Simulation summary

## monoclinic PS2 (No. 4)
r2SCAN+D3(BJ) results
maximum zone-centre vibrational frequency of the computational cell: 496.1 cm-1

## tetragonal Cs2SiClBr5 (No. 107)
DD-r2SCANH results
theoretical smallest direct gap: 4.815 eV

## hexagonal Zr2S (No. 194)
PBEsol results
bulk modulus: 129 GPa

## tetragonal Ba5Bi2O2 (No. 123)
PBEsol results
VRH shear modulus G: 15.61 GPa
Young's modulus E in the Hill approximation: 41.38 GPa
single-crystal elastic constant C11: 55.74 GPa
single-crystal elastic constant C12: 45.52 GPa
single-crystal elastic constant C13: 21.44 GPa
single-crystal elastic constant C33: 68.09 GPa

## Ruddlesden-Popper Ba2SnO4
PBEsol0 results
theoretical energy gap: 5.35 eV

## In3AlN4 (Pm)
PBEsol results
lowest zone-center optical phonon frequency (negative if imaginary): 86.16 cm-1

## AgSbS (C2/m)
PBEsol results
bulk modulus: 40 GPa

## monoclinic Rb2Li2ThO4 (No. 12), +1.5% biaxial strain in the (010) plane
rMS-RPBEl results
remark: doubtful: the cell isn't fully relaxed
volume: 17.5 Å³/atom

## tetragonal Zr2Al3 (No. 83)
r2SCAN results
enthalpy of formation: -0.53 eV/atom
expt.: Zr2Al3 (orthorhombic Zr2Al3 type (oF40), Fdd2): formation enthalpy -298 kJ/mol (298 K, solution calorimetry in liquid Al)

## rhombohedral Si5CGe4 (No. 160), -3% uniaxial strain along [0001], other dimensions held
r2SCAN+SOC results
density of states within about 0.2 eV of the Fermi energy: 0.051 states/eV per atom

## orthorhombic InGaAl3As5 (No. 44)
LDA results
electron band mass: 0.08 mₑ

## hexagonal ordered Si0.5Ge0.5 (No. 186)
r2SCAN results
volume: 21.3 Å³/atom

## cubic MgHfIrRh (No. 216)
BEEF-vdW results
volume: 16.4 Å³/atom

## orthorhombic ordered Cs0.5Rb0.5Te (No. 26)
PET-OMAD-S+D3(BJ) (machine-learned potential) results
enthalpy of formation: -0.88 eV/atom

## MgHg2S3 (Imm2)
PET-OMat-S (machine-learned potential) results
bulk modulus: 51 GPa

## trigonal Mg2Al2Te4Se (No. 164), +1% uniaxial strain along [1-100], other dimensions held
r2SCAN+D3(BJ) results
elastic strain energy: 0.677 meV atom⁻¹
σ (uniaxial, tension positive): 0.761 GPa

## rhombohedral FrKCl2 (No. 166)
PBEsol results
remark: without LO-TO splitting
highest optical phonon frequency at Γ: 142 cm-1

## Rb2GaAlO4 (I-4)
r2SCAN results
density: 4.324 g/cm^3
mean NN distance: 2.058 Å
unit cell dimension a: 5.692 Å
unit cell dimension c: 7.864 Å
avg. NN distance at the Rb site (4 neighbors): 2.906 Å

## tetragonal NaAlSnTe4 (No. 82)
r2SCAN results
maximum zone-centre vibrational frequency of the computational cell: 325.5 cm-1

## orthorhombic Mg2AuGa3 (No. 25)
HSE06 results
remark: doubtful: the k-mesh, or the interpolation on it, may be too coarse
density of states within about 0.2 eV of the Fermi energy: 0.222 states/eV per atom

## hexagonal FeGe, -3.6% uniaxial strain along [1-100], other dimensions held
PBEsol+SOC results
net magnetic moment μ: 0.68 μB per atom
expt.: unstrained FeGe (B20, P213): saturation moment per atom 0.5 μB (bulk, field-saturated helimagnet)

## monoclinic Sn2Hg2STe2Se (No. 6)
r2SCAN+rVV10 results
volume: 27.0 Å³/atom

## In2Ga2S3Se (P3m1), at 3 GPa
PET-MAD-S 1.6+D3(BJ) (machine-learned potential) results
lowest zone-center optical phonon frequency (negative if imaginary): 29.66 cm-1

## trigonal ordered Mg0.125Zn0.875O (No. 156)
PBEsol+D3(BJ) results
remark: doubtful: it includes the strain energy of another functional's geometry
enthalpy of formation: -1.61 eV/atom